First-principles data

Within PET-OMat-S (machine-learned potential), Ni2RuTaO6 (R3) (remark: without LO-TO splitting) is found to have an ω_max(Γ) of 728 cm^-1.
Ni5Rh4Ru (No. 156) (biaxial ε∥ = +2.25%, (0001) plane) was studied in PBEsol, where its cell volume per atom equals 12.5 Å3/atom.
Be3Hg2Se3Te2 (No. 8) (under uniaxial strain of +1% in the [010] direction) was studied in HSE06, where its cell volume per atom equals 23.6 Å3/atom.
face-centered cubic argon (pressurized to 8 GPa) was studied in HSE06+D3, where its calculated electronic band gap equals 11.27 eV. Experiment gives Ar (Fm-3m) at ambient pressure an optical gap of 12.06 eV (n=1 exciton in vacuum-ultraviolet absorption).
Within PBEsol, ordered Sr1.5Ca1.5Pb5 (No. 5) is found to have a cell volume per atom of 30.8 Å3/atom.
keatite (silica) (+1.5% [001] uniaxial strain, lateral dimensions fixed) was studied in r2SCAN, where its calculated electronic band gap equals 6.26 eV. Experimentally, unstrained SiO2 (quartz, P3121) has a band gap of 9.0 eV (approximate).
ordered Cd0.25Zn0.75Se (No. 121) was studied in PET-OMat-S (machine-learned potential), where its B0 equals 52 GPa.
Pb4S2SeTe (No. 160) was studied in PET-OMat-S (machine-learned potential), where its cell volume per atom equals 29.7 Å3/atom.
Within BEEF-vdW, CoFeBaP2 (No. 5) is found to have a calculated electronic band gap of 0.00 eV.
K2HgSiSSe3 (Cm) was studied in r²SCAN+D3(BJ) (remark: doubtful: it includes the strain energy of another functional's geometry), where its heat of formation equals -0.90 eV atom⁻¹.
Within vdW-DF2, Ba6Ni5O15 (R32) is found to have a largest local magnetic moment (spin contribution) of 1.481 Bohr magnetons.
Within r2SCAN, Sc3TiPd4 (I4/mmm) (+1% biaxial strain in the (001) plane) is found to have a strain along the (001) plane normal of -1.204 %.